{"formula": "hexagonal SnGe2", "sg": "P6222, #180", "xc": "DFT-r2SCAN", "atomic volume [Å³ per atom]": 21.7}
{"formula": "La2Y2In2O", "sg": "I4/mmm", "case": "on the lattice of La2Sc2In2O", "xc": "DFT-PBEsol", "remark": "doubtful: the average over energy may be far from the value at the Fermi level itself, and can even change the other way", "electronic density of states near the Fermi level (within about 0.2 eV) [states/eV per atom]": 0.699}
{"formula": "monoclinic C2H5F6N2As", "sg": "P21/c, #14", "xc": "rVV10", "remark": "doubtful", "hole effective mass (harmonic mean over directions) [m₀]": 8.188}
{"formula": "monoclinic HgN6", "sg": "P21/c, #14", "case": "(100) biaxial strain, ε = -1.5%", "xc": "rev-vdW-DF2", "remark": "doubtful", "electron effective mass [m₀]": 6.30}
{"formula": "FeCo", "sg": "R-3m", "xc": "LDA (VWN)", "net magnetization [μB/atom]": 1.58, "measured": "Fe0.5Co0.5 (Pm-3m): saturation moment per atom = 2.42 μB (magnetization)"}
{"formula": "cubic BiO2", "sg": "Fm-3m, #225", "xc": "optB88-vdW", "electronic density of states near the Fermi level (within about 0.4 eV) [states/eV per atom]": 0.631, "ΔE relative to the rutile structure [meV per atom]": -0.86}
{"formula": "ZrTaSi", "sg": "I4/mmm", "xc": "PET-OMAD-S (machine-learned potential)", "elastic modulus C44 [GPa]": 79.45, "Poisson's ratio (Hill)": 0.341}
{"formula": "tetragonal MnS", "sg": "P42/mnm, #136", "case": "in the CdS lattice", "xc": "DFT-HSE06", "largest local magnetic moment (spin contribution) [μB]": 4.574, "measured": "unstrained MnS (α, Fm-3m): ordered moment = 5 μB (for Mn, 4.2 K)"}
{"formula": "monoclinic Ca2V3O8", "sg": "C2/m, #12", "case": "(001) biaxial strain, ε = -0.75%", "xc": "DFT-r2SCAN", "net magnetization [μB/atom]": 0.23}
{"formula": "γ-CuTi-type TiAg", "xc": "DFT-r2SCAN", "heat of formation [eV atom⁻¹]": -0.06, "measured": "formation enthalpy = -3.199 kJ/mol (powder, direct synthesis calorimetry)"}
{"formula": "rhombohedral NaBiS2", "sg": "R3m, #160", "case": "R3m-type order, 55% pairs of dissimilar atoms", "xc": "DFT-r2SCAN", "heat of formation [eV atom⁻¹]": -0.82}
{"formula": "orthorhombic CrAsSe", "sg": "Pca21, #29", "case": "up-down-up-down spin configuration", "xc": "DFT-PBEsol", "computed E_gap [eV]": 0.65}
{"formula": "rhombohedral Al7PAs2Sb4", "sg": "R3m, #160", "case": "external pressure of 2 GPa", "xc": "DFT-r2SCAN", "electron effective mass [m₀]": 0.20}
{"formula": "Na2Li2SeTe", "sg": "P4mm", "xc": "DFT-HSE06", "atomic volume [Å³ per atom]": 22.4}
{"formula": "monoclinic Be2ZnCd2SSe4", "sg": "Cm, #8", "case": "Cm-type order, 67% pairs of dissimilar atoms", "xc": "DFT-HSE06", "energy difference ΔE with respect to the Cm arrangement having 42% dissimilar-atom pairs [meV per atom]": -5.467}
{"formula": "C28H26Ge2", "sg": "P-1", "xc": "GLLB-SC", "electron effective mass [m₀]": 3.75}
{"formula": "Ir2Si", "sg": "P-62m", "xc": "MS-B86bl", "heat of formation [eV atom⁻¹]": -0.26}
{"formula": "LaIn2O4", "sg": "Cmcm", "xc": "DFT-r2SCAN", "Debye temperature derived from elastic moduli [K]": 348.1}
{"formula": "Sr3ZrFe2O9", "sg": "P4/mmm", "xc": "DFT-r2SCAN", "atomic volume [Å³ per atom]": 12.4}
{"formula": "rhombohedral Ca2Rh3Pt", "sg": "R-3m, #166", "case": "external pressure of 7.5 GPa", "xc": "r2SCAN-L", "atomic volume [Å³ per atom]": 17.3}
{"formula": "tetragonal Gd3ZrO", "sg": "P-4m2, #115", "xc": "DFT-r2SCAN", "electronic density of states near the Fermi level (within about 0.4 eV) [states/eV per atom]": 0.819, "shear modulus (VRH average) [GPa]": 38.01, "aggregate Young's modulus Y (VRH) [GPa]": 95.31, "elastic modulus C11 [GPa]": 90.96, "elastic modulus C12 [GPa]": 46.54, "elastic modulus C13 [GPa]": 50.78}
{"formula": "orthorhombic Fe2Pd3", "sg": "Cmcm, #63", "case": "magnetic configuration: parallel", "xc": "DFT-HSE06", "computed E_gap [eV]": 0.00}
{"formula": "monoclinic ordered Hf0.25Ti0.75S2", "sg": "C2/m, #12", "xc": "DFT-PBEsol", "atomic volume [Å³ per atom]": 18.9}
{"formula": "cubic LuLi6Se8", "sg": "Fm-3m, #225", "xc": "DFT-HSE06", "atomic volume [Å³ per atom]": 29.6}
{"formula": "orthorhombic Zr2CoNi", "sg": "Amm2, #38", "case": "uniaxially strained by -1% along [001]", "xc": "PBEsol+DMFT", "long-time d-shell moment in the paramagnet (maximum over sites) [μB]": 0.099, "largest instantaneous d-shell magnetic moment [μB]": 1.432, "m*/m_band": 1.117}
{"formula": "Sc2MnIr3", "sg": "P-3m1", "xc": "SCAN", "net magnetization [μB/atom]": 0.73}
{"formula": "orthorhombic AgHgSI", "sg": "Pmma, #51", "case": "(001) in-plane biaxial strain of +2.4%, no out-of-plane cell relaxation", "xc": "DFT (LDA)", "hole effective mass (harmonic mean over directions) [m₀]": 1.454}
{"formula": "monoclinic Ag3In5", "sg": "Cm, #8", "xc": "DFT-PBEsol", "heat of formation [eV atom⁻¹]": 0.02}
{"formula": "Al4PAsSb2", "sg": "Amm2", "case": "at 1 GPa", "xc": "DFT-PBEsol", "atomic volume [Å³ per atom]": 24.9}
{"formula": "CrMoP2", "sg": "P-6m2", "case": "P-6m2 order with 12% unlike pairs", "xc": "OFR2", "electronic density of states near the Fermi level (within about 0.4 eV) [states/eV per atom]": 0.535}
{"formula": "stannite Cu2MnSnS4", "sg": "I-42m", "case": "-0.5% uniaxial strain along [001]", "xc": "DFT (LDA)", "net magnetization [μB/atom]": 0.59, "measured": "unstrained Cu2MnSnS4 (I-42m): saturation moment per atom = 0.5875 μB (in a saturating field, 1.4 K, vibrating-sample magnetometry)"}
{"formula": "K2NiF4-type Rb2ZnF4", "xc": "evGW0@r2SCAN", "computed smallest direct gap [eV]": 9.810}